Within PET-OMat-S (machine-learned potential), CdHgSeTe (P3m1) is found to have a shear modulus (Hill average) of 13.90 GPa, a Young's modulus (Hill average) of 37.08 GPa, an elastic constant C11 of 57.69 GPa, an elastic constant C12 of 31.23 GPa, an elastic constant C13 of 23.12 GPa and an elastic constant C33 of 63.86 GPa.

Within Stillinger-Weber (force field), monoclinic ordered CdS₀.₂₅Se₀.₃₇₅Te₀.₃₇₅ (Pm, No. 6) is found to have a shear modulus (Hill average) of 26.81 GPa, a Young's modulus (Hill average) of 68.14 GPa, a Poisson's ratio (Hill average) of 0.271, a longitudinal speed of sound in a polycrystal of 3.890 km/s, a transverse speed of sound in a polycrystal of 2.181 km/s and an elastic Debye temperature of 234.8 K.

rhombohedral ordered Sn₀.₅Ge₂.₅N₄ (R3̄m, No. 166) was studied in MACE-MPA-0 (machine-learned potential), where its shear modulus (Hill average) equals 128.3 GPa, its Young's modulus (Hill average) equals 315.1 GPa, its elastic constant C11 equals 388.8 GPa, its elastic constant C12 equals 117.9 GPa, its elastic constant C13 equals 84.15 GPa and its elastic constant C33 equals 388.3 GPa.

orthorhombic Sc₂ZrAs₂S₂ (Pmmm, No. 47) was studied in SevenNet-l3i5 (machine-learned potential), where its shear modulus (Hill average) equals 41.88 GPa, its Young's modulus (Hill average) equals 108.5 GPa, its Poisson's ratio (Hill average) equals 0.295, its longitudinal speed of sound in a polycrystal equals 5.756 km/s, its transverse speed of sound in a polycrystal equals 3.105 km/s and its elastic Debye temperature equals 370.7 K.

rhombohedral Co₂Ni₃Si₁₀ (R3̄m, No. 166) was studied in SevenNet-l3i5 (machine-learned potential), where its shear modulus (Hill average) equals 27.89 GPa, its Young's modulus (Hill average) equals 79.24 GPa, its elastic constant C11 equals 211.1 GPa, its elastic constant C12 equals 147.1 GPa, its elastic constant C13 equals 139.4 GPa and its elastic constant C33 equals 220.2 GPa.

Within DFT (PBEsol), cubic ordered Cs₀.₅Li₀.₅TaO₃ (Fm3̄m, No. 225) is found to have a shear modulus (Hill average) of 121.6 GPa and a Young's modulus (Hill average) of 303.5 GPa.

rhombohedral ordered NiSi₀.₂₅Ge₀.₇₅ (R3, No. 146) was studied in MACE-MPA-0 (machine-learned potential), where its shear modulus (Hill average) equals 35.90 GPa, its Young's modulus (Hill average) equals 99.23 GPa, its elastic constant C11 equals 181.3 GPa, its elastic constant C12 equals 124.9 GPa, its elastic constant C13 equals 108.6 GPa and its elastic constant C33 equals 216.9 GPa.

Within PET-OMAD-S (machine-learned potential), HgMgS2 (P4/mmm) is found to have a shear modulus (Hill average) of 33.65 GPa, a Young's modulus (Hill average) of 88.07 GPa, an elastic constant C11 of 124.9 GPa, an elastic constant C12 of 52.89 GPa, an elastic constant C13 of 52.47 GPa and an elastic constant C33 of 125.3 GPa.

Experiment gives GaN (F-43m) a C11 of 285 GPa (4.7 K, picosecond acoustics). Experiment gives GaN (F-43m) a Young's modulus of 293 GPa (film, Berkovich nanoindentation), a C12 of 149 GPa (film, 515 nm, 295 K, surface Brillouin scattering) and a C44 of 157.7 GPa (film, 515 nm, 295 K, surface Brillouin scattering). Experiment gives GaN (P63mc) a shear modulus of 123 GPa (isotropic average of measured elastic constants). zinc-blende GaN (F4̄3m, No. 216) was studied in DFT (PBE), where its shear modulus (Hill average) equals 100.5 GPa, its Young's modulus (Hill average) equals 251.8 GPa, its elastic constant C11 equals 249.9 GPa, its elastic constant C12 equals 129.8 GPa and its elastic constant C44 equals 141.8 GPa.

Within MACE-MPA-0 (machine-learned potential), trigonal TaVMoC₃ (P3m1, No. 156) is found to have a shear modulus (Hill average) of 162.8 GPa, a Young's modulus (Hill average) of 420.5 GPa, an elastic constant C11 of 541.9 GPa, an elastic constant C12 of 220.3 GPa, an elastic constant C13 of 240.5 GPa and an elastic constant C33 of 544.2 GPa.

Bi4S3Te3 (C2/m) was studied in PET-MAD-S 1.6+D3(BJ) (machine-learned potential), where its shear modulus (Hill average) equals 16.26 GPa, its Young's modulus (Hill average) equals 41.20 GPa and its Poisson's ratio (Hill average) equals 0.267.

Within MACE-MPA-0 (machine-learned potential), cubic YHg (Pm3̄m, No. 221) (keeping the CaHg lattice) is found to have a shear modulus (Hill average) of 19.57 GPa, a Young's modulus (Hill average) of 51.45 GPa, an elastic constant C11 of 67.22 GPa, an elastic constant C12 of 35.71 GPa, an elastic constant C44 of 22.63 GPa and a Poisson's ratio (Hill average) of 0.314.